First-principles data

formula, symmetry, method, remark, result, measured
Cs3Sn2Br7, I4/mmm, r2SCAN+rVV10, -, calculated least direct gap 1.02 eV; calculated band gap with spin-orbit coupling 0.81 eV, -
Cs2Ce2NpS6, C2/m, HSE06 hybrid DFT, -, calculated least direct gap 2.40 eV, -
HoYSe2Br2, Pmm2, r2SCAN+rVV10, 4f levels left out, calculated least direct gap 2.68 eV, -
Na2HgCdF6, P2_1/c, r2SCAN meta-GGA, -, calculated least direct gap 2.58 eV; calculated band gap with spin-orbit coupling 2.49 eV, -
Sr2YNbO6, C2/m, r2SCAN meta-GGA, -, calculated least direct gap 3.85 eV, "Sr2YNbO6 (P21/c): band gap 3.9 eV (powder, diffuse reflectance)"
K2VS2F, P-3m1, HSE06 hybrid DFT, -, calculated least direct gap 2.16 eV, -
Cs2B12I12, R-3, HSE06 hybrid DFT, -, calculated least direct gap 2.85 eV; calculated band gap with spin-orbit coupling 2.51 eV; calculated least direct gap with spin-orbit coupling 2.66 eV, -
Sr2MnSi2O7 melilite, -, HSE06 hybrid DFT, -, calculated least direct gap 4.40 eV, -
YRhF7, P2_1/c, HSE06 hybrid DFT, -, calculated least direct gap 2.34 eV, -
Ag2BeSnSe4, I-42m, HSE06 hybrid DFT, -, calculated least direct gap 0.73 eV; calculated band gap with spin-orbit coupling 0.63 eV; calculated least direct gap with spin-orbit coupling 0.63 eV, -
KNaCdSnS4, I-4, r2SCAN+rVV10, -, calculated least direct gap 2.42 eV; calculated band gap with spin-orbit coupling 2.42 eV, -
Na2UI6, R-3, r2SCAN+rVV10, -, calculated least direct gap 1.01 eV; calculated band gap with spin-orbit coupling 0.76 eV, -
NaYbP2O7, P21/c, HSE06 hybrid DFT, -, calculated least direct gap 5.01 eV, -
PdGa2Br6Cl2, C2/m, HSE06 hybrid DFT, -, calculated least direct gap 2.90 eV; calculated band gap with spin-orbit coupling 2.76 eV, -
Fr2CaSnCl6, Fm-3m, HSE06 hybrid DFT, -, calculated least direct gap 4.47 eV; calculated band gap with spin-orbit coupling 4.38 eV; calculated least direct gap with spin-orbit coupling 4.38 eV, -
C10H11ClO3, Cc, r2SCAN+rVV10, -, calculated least direct gap 4.21 eV, -
NaLuPdO3, C2/m, HSE06 hybrid DFT, -, calculated least direct gap 2.59 eV; calculated band gap with spin-orbit coupling 2.29 eV, -
UTeBr, Pmmn, HSE06 hybrid DFT, -, calculated least direct gap 1.70 eV, -
CuFeAu2O6, C2/c, HSE06 hybrid DFT, -, calculated least direct gap 1.32 eV; calculated band gap with spin-orbit coupling 1.23 eV, -
BaCo2S3, Cmcm, HSE06 hybrid DFT, -, calculated least direct gap 2.44 eV, -
SrCaCu2Sb2, P-3m1, HSE06 hybrid DFT, -, calculated least direct gap 1.05 eV; calculated band gap with spin-orbit coupling 0.14 eV; calculated least direct gap with spin-orbit coupling 0.87 eV, -
Li2AgNiF6, P1, HSE06 hybrid DFT, -, calculated least direct gap 2.48 eV, -
YbHAt, P4/nmm, r2SCAN+rVV10, -, calculated least direct gap 0.50 eV; calculated band gap with spin-orbit coupling 0.13 eV; calculated least direct gap with spin-orbit coupling 0.17 eV, -
Na3Ce2(CO3)4F, P63/mmc, HSE06 hybrid DFT, -, calculated least direct gap 4.62 eV, -
Ba2MgSnTe5, Cmc2_1, HSE06 hybrid DFT, -, calculated least direct gap 0.41 eV; calculated band gap with spin-orbit coupling 0.19 eV; calculated least direct gap with spin-orbit coupling 0.20 eV, -
Ba2SrNbO6, P2_1/c, HSE06 hybrid DFT, -, calculated least direct gap 0.43 eV, -
Rb3ErAc2Se6, C2/m, HSE06 hybrid DFT, 4f levels left out, calculated least direct gap 3.35 eV, -
Nd4Cu2O7, C2/m, HSE06 hybrid DFT, 4f levels left out, calculated least direct gap 3.55 eV, -
AcGaNpO6, P312, HSE06 hybrid DFT, -, calculated least direct gap 3.67 eV, -
NaPaF6, Fm-3m, HSE06 hybrid DFT, -, calculated least direct gap 7.00 eV; calculated band gap with spin-orbit coupling 6.61 eV; calculated least direct gap with spin-orbit coupling 6.63 eV, -
CaGa2Sb2O7, R32, r2SCAN meta-GGA, -, calculated least direct gap 3.72 eV; calculated band gap with spin-orbit coupling 3.55 eV, -
AcSbO2Se, Cmcm, r2SCAN meta-GGA, -, calculated least direct gap 2.75 eV; calculated band gap with spin-orbit coupling 2.57 eV, -